[AM05] SbPS4 (I-4): V/N = 25 Å^3/atom; vs experimental value: SbPS4 (P-1): volume = 25.58 Å³/atom (293 K, diffraction)
[DFT (PBEsol)] bcc Rb, +0.8% equibiaxial strain in (111): electronic DOS in a window of about ±0.2 eV centered on the Fermi energy = 0.891 states/eV per atom, average band velocity magnitude at E_F = 7.329 10⁵ m/s, free-carrier plasma energy averaged over all directions = 3.787 eV, in-plane Drude plasma frequency = 3.790 eV, c-axis Drude plasma frequency = 3.781 eV, direction-averaged resistivity scaling figure of merit (ρ_0λ) = 25.06 10⁻¹⁶ Ω m²; vs experimental value: unstrained Rb (Im-3m): plasma energy = 3.65 eV (from optical plasma edge, core polarisation neglected)
[GW (G0W0@PBEsol)] zinc-blende CdS, at 2 GPa: calculated direct gap E_g,dir = 1.978 eV; vs experimental value: CdS (sphalerite, F-43m) at ambient pressure: band gap = 2.42 eV (298 K)
[DFT-LDA] half-Heusler TaFeSb: lowest Γ-point phonon frequency excluding acoustic modes (imaginary reported as negative) = 188.9 1/cm
[DFT (PBEsol)] Zn4TeSe3 (P-43m): polycrystalline longitudinal sound velocity = 4.222 km/s, polycrystalline shear wave velocity = 2.243 km/s, elastic Debye temperature θ_D = 259.5 K
[DFT (PBEsol)] ZnCNi3 (Pm-3m): isotropic Poisson ratio (VRH) = 0.362, polycrystalline longitudinal sound velocity = 6.152 km/s, polycrystalline shear wave velocity = 2.865 km/s, elastic Debye temperature θ_D = 441.2 K
[MS2] cubic V3Si: electronic DOS in a window of about ±0.2 eV centered on the Fermi energy = 1.464 states/eV per atom
[vdW-DF-cx] TaTiNbN3 (I4mm): electronic DOS in a window of about ±0.2 eV centered on the Fermi energy = 0.440 states/eV per atom